First-principles data

hexagonal bismuth telluride chloride (BiTeCl) (space group P63mc, No. 186), -1% biaxial strain in the (0001) plane | GW (G0W0 from LDA) | calculated direct gap Eg,dir 1.882 eV [measured: BiTeCl (P63mc): band gap = 0.77 eV (an absorption edge that doping may raise slightly, at 5 K, by infrared transmission, on thin flakes)]
trigonal HfSSe (space group P3m1, No. 156) | GW (G0W0 from PBE) | calculated direct gap Eg,dir 2.405 eV
orthorhombic Cd5S3SeTe (space group Imm2, No. 44), at 4 GPa | HSE06+D3(BJ) | calculated direct gap Eg,dir 1.520 eV
cubic SrTiO3 (space group Pm-3m) | GW (G0W0 from LDA) | calculated direct gap Eg,dir 3.737 eV [measured: smallest direct gap = 3.74 eV (photoelectrolysis quantum efficiency)]
8H-zinc(II) sulfide, at 2 GPa | PBEsol | calculated direct gap Eg,dir 2.210 eV [measured: ZnS (8H, P63mc) at ambient pressure: band gap = 3.83 eV]
stishovite (silicon dioxide) (space group P42/mnm, No. 136) | LDA | calculated direct gap Eg,dir 5.675 eV [measured: optical gap = 8.75 eV (single crystal, 290 K, optical absorption threshold)]
GeBiSbTe4, sheet | r2SCAN | calculated direct gap Eg,dir 1.042 eV
hexagonal Li8GeO6 (space group P63cm, No. 185) | WC | calculated direct gap Eg,dir 3.632 eV